[PBE+D3(BJ)] ScNbPS2 [R3m]: volume per atom = 18.6 Å³/atom
[GFN1-xTB (tight binding)] Si7C [P-1]: density of states within about 0.4 eV of the Fermi energy = 0.119 states/eV per atom
[PET-OMat-S (machine-learned potential)] alpha-quartz GeO2 [P3221], neutral Ge vacancy, 27-atom cell, Ge-rich: E_form = 11.71 eV
[DFT-PBE] bismuth niobate [P2/c] (remark: without LO-TO splitting): highest Γ-point phonon frequency = 718 cm-1 [experiment: BiNbO4 (Pnna): highest zone-centre phonon 894 cm⁻¹ (powder, Raman scattering at room temperature)]
[PBE+D3(BJ)] MgIn3 [I4/mmm], (100) facet, 11.5 Å film (remark: doubtful: it includes the strain energy of another functional's geometry): γ_surf = 0.70 J m⁻²
[DFT-PBE] w-indium nitride, (10-10) facet, 9.3 Å film: mean NN distance = 2.113 angstrom, slab thickness between the outermost nuclei = 7.248 angstrom, closest atom–atom distance = 2.058 angstrom
[DFT-PBE] MgZnTe2 [R3m], (11-20) surface, 8.8 Å film (remark: doubtful: it includes the strain energy of another functional's geometry): γ_surf = 0.25 J m⁻²
[DFT (LDA)] ZrTiSi4 [Amm2], (010) surface, 7.2 Å film: work function = 4.59 eV
[rSCAN] yttrium orthoaluminate [R32] (remark: doubtful: it includes the strain energy of another functional's geometry): E_f = -3.45 eV/atom [experiment: YAlO3 (perovskite, Pnma): formation enthalpy -1813.4 kJ/mol (298 K)]
[DFT (LDA)] ordered Mg0.5Cd0.25Zn0.25O [P1], neutral vacant oxygen site (VO) (site 6 of 8), 32-atom cell, from the pure elements (remark: doubtful: it includes the strain energy of another functional's geometry): E_form = 5.81 eV
[DFT-PBEsol] half-Heusler titanium cobalt antimonide: volume per atom = 16.4 Å³/atom
[DFT (LDA)] InCuGa2O4 [P-6m2]: theoretical energy gap between occupied and unoccupied states = 0.000 eV
[revTPSS] europium hexaboride [Pm-3m], neutral vacant europium site (VEu), 28-atom cell, B-rich (remark: doubtful: it includes the strain energy of another functional's geometry): E_form = 1.77 eV
[PBE+D3(BJ)] WVO4 [P-6m2], As substituting for O (next to 3 W), 1 in 16: density of states within about 0.4 eV of the Fermi energy = 0.367 states/eV per atom, spin polarization near E_F = -21.08 %, net magnetic moment of the simulation cell (spin only) = 2.039 μB, largest local spin magnetic moment μ_spin = 0.419 μB
[PBE+D3(BJ)] Hg3AsSe4I [P63mc], 2D sheet, 2 layers (remark: doubtful): ionization energy = 5.29 eV
[DFT-PBEsol] ordered AlP0.6As0.4 [I-4m2], silicon on the aluminum site (SiAl) (next to 4 As), 1 in 25: ΔE_sub = 1.51 eV